First-principles data

Task: estimate the DFT-r2SCAN result for La2Y2Lu2O9 (P3m1) (-2.4% uniaxial strain along [0001]) (remark: doubtful).
Answer: direction-averaged hole mass m_h (harmonic mean) 4.750 m_e

Task: estimate the DFT-PBE result for emplectite (BiCuS2) (+2.4% isotropic strain within the (001) plane) (remark: doubtful).
Answer: out-of-plane strain ε_⊥ for the (001) orientation -2.319 %

Task: estimate the DFT-PBE result for AlB2N3 (Imm2, #44) (under +2.25% shear between [010] and [001]).
Answer: strain energy 3.302 meV/atom and stress in shear 6.381 GPa

Q: What does PET-OMat-S (machine-learned potential) give for zinc blende BiGa (uniaxially strained by +1.6% along [001], zero transverse strain)?
A: The strain energy is 1.554 meV/atom and the σ (uniaxial, tension positive) is 0.865 GPa.

Q: What does DFT-PBEsol give for AlInScN3 (P3m1, #156) (+2% isotropic strain within the (0001) plane)?
A: The calculated min. direct gap is 2.210 eV.

Q: What does GFN1-xTB (tight binding) give for AlIn6P4As3 (R3m, #160) ([0001] axis strained uniaxially by +1%)?
A: The strain energy is 0.648 meV/atom and the σ (uniaxial, tension positive) is 0.791 GPa.

Q: What does DFT-PBE give for TiGeO4 (Cmmm, #65)?
A: The modulus of rigidity (Hill average) is 116.5 GPa, the E_VRH is 293.4 GPa, the ν_VRH is 0.260, the longitudinal wave velocity of the polycrystalline aggregate is 8.488 km/s and the isotropic aggregate V_S is 4.836 km/s.

Task: estimate the revPBE+D3(BJ) result for BaSr3Si4N8 (Cm) (+3% biaxial strain in the (001) plane, other dimensions held).
Answer: CBM effective mass 0.40 m_e

Q: What does PBE+D3(BJ) give for Cd2SSe (R3m)?
A: The volume is 26.9 Å^3/atom.

Q: What does DFT-PBE give for CoNi3Ge2Si2 (Pm) (+1.5% uniaxial strain along [010])?
A: The electronic DOS in a window of about ±0.2 eV centered on the Fermi energy is 0.304 states/eV per atom.

Measurements on GaP (F-43m) find a density of 4.138 g/cm³ (zinc blende) and a = 5.45 Å (zincblende, table headed low temperature).
Q: What does DFT-PBEsol give for zinc-blende GaP (F-43m)?
A: The density is 4.161 g/cm3, the mean nearest-neighbour distance is 2.354 angstrom, the lattice parameter a is 5.437 angstrom and the average distance from the Ga site to its 4 nearest neighbors is 2.354 angstrom.

Q: What does DFT-PBE give for InGaSb2 (P3m1)?
A: The volume is 33.3 Å^3/atom.

Q: What does DFT-PBEsol give for Co2Mo (Fd-3m, #227)?
A: The electronic DOS in a window of about ±0.2 eV centered on the Fermi energy is 1.681 states/eV per atom, the near-E_F spin polarization is -17.50 %, the modulus of rigidity (Hill average) is 138.4 GPa, the E_VRH is 354.7 GPa, the stiffness matrix element C11 is 437.3 GPa and the stiffness matrix element C12 is 188.1 GPa.

Task: estimate the PET-OMat-S (machine-learned potential) result for AlFeMnAs (P21, #4).
Answer: bulk elastic modulus 117 GPa

Task: estimate the PET-MAD-S 1.6 (machine-learned potential) result for MoHf3N4 (Pmn21, #31) ([001] axis strained uniaxially by +0.8%).
Answer: volume 11.4 Å^3/atom

Q: What does DFT-r2SCAN give for CrMoO6 (Pm)?
A: The calculated min. direct gap is 1.630 eV.

Task: estimate the DFT-PBE result for AlGaPSb (Pmm2, #25).
Answer: lowest optical-branch frequency at the BZ center (negative for an imaginary mode) 75.87 1/cm

Q: What does GFN1-xTB (tight binding) give for HgCu2Br4 (I-42m, #121)?
A: The stiffness matrix element C33 is 24.40 GPa, the stiffness matrix element C44 is 9.66 GPa, the ν_VRH is 0.289, the longitudinal wave velocity of the polycrystalline aggregate is 2.153 km/s, the isotropic aggregate V_S is 1.172 km/s and the θ_D^el is 127.7 K.

Q: What does DFT-r2SCAN give for PbSrSn2O6 (Pmm2)?
A: The ΔH_f is -2.01 eV/atom.

Q: What does PBEsol+D3(BJ) give for Ga4MgCdO8 (F-43m, #216)?
A: The calculated band-gap energy is 2.30 eV.

Q: What does AM05 give for Al2CuCo (P4/mmm, #123) ([100] axis strained uniaxially by +0.75%)?
A: The total magnetic moment per atom is 0.06 μB per atom.

Q: What does DFT-PBEsol give for Mn2LiNaO4 (Pmm2, #25)?
A: The lattice parameter a is 2.829 angstrom, the length of lattice vector b is 4.740 angstrom, the c-axis lattice parameter is 6.040 angstrom, the density is 4.178 g/cm3 and the mean nearest-neighbour distance is 1.988 angstrom.

Q: What does DFT-PBEsol give for Ti2CaSrO6 (P4mm, #99) (fixed SrPbTi2O6 cell) (remark: doubtful)?
A: The direction-averaged hole mass m_h (harmonic mean) is 1.414 m_e.

In the lab, SnO2 (P42/mnm) shows a volume of 11.97 Å³/atom (diffraction).
Q: What does PET-OMat-S+D3(BJ) (machine-learned potential) give for tetragonal rutile SnO2?
A: The volume is 12.4 Å^3/atom.

Task: estimate the DFT-PBE result for Co11Sr3B4 (P6/mmm, #191).
Answer: largest local magnetic moment (spin contribution) 1.830 μ_B

As measured, FeB4 (Pnnm) at ambient pressure has a volume of 7.28 Å³/atom (diffraction).
Task: estimate the PET-OMAD-S (machine-learned potential) result for FeB4 (Pnnm) (at 7.5 GPa).
Answer: volume 6.8 Å^3/atom

Task: estimate the PBE+D3(BJ) result for ScAgOSe (Pmm2, #25).
Answer: ΔH_f -1.17 eV/atom

Task: estimate the HSE06@PBE result for SnGeSi2O8 (Cmm2, #35).
Answer: calculated min. direct gap 3.979 eV

As measured, AlN (P63mc) has a band gap of 6.2 eV (2H, 300 K).
Q: What does PBE0@PBE give for wurtzite AlN?
A: The calculated band-gap energy is 6.25 eV.

Q: What does rev-vdW-DF2 give for MoHf2WS5Se3 (Pm, #6)?
A: The electronic DOS in a window of about ±0.4 eV centered on the Fermi energy is 0.540 states/eV per atom.

Q: What does DFT-PBE give for MnCdAu2Cl6 (R3, #146)?
A: The largest local magnetic moment (spin contribution) is 4.303 μ_B.

Q: What does DFT (LDA) give for Ta3ZrSi4 (Pmm2, #25)?
A: The density is 9.743 g/cm3, the mean nearest-neighbour distance is 2.628 angstrom, the lattice parameter a is 3.382 angstrom, the length of lattice vector b is 7.845 angstrom, the c-axis lattice parameter is 4.795 angstrom and the average distance from the Ta site to its first coordination shell is 2.838 angstrom.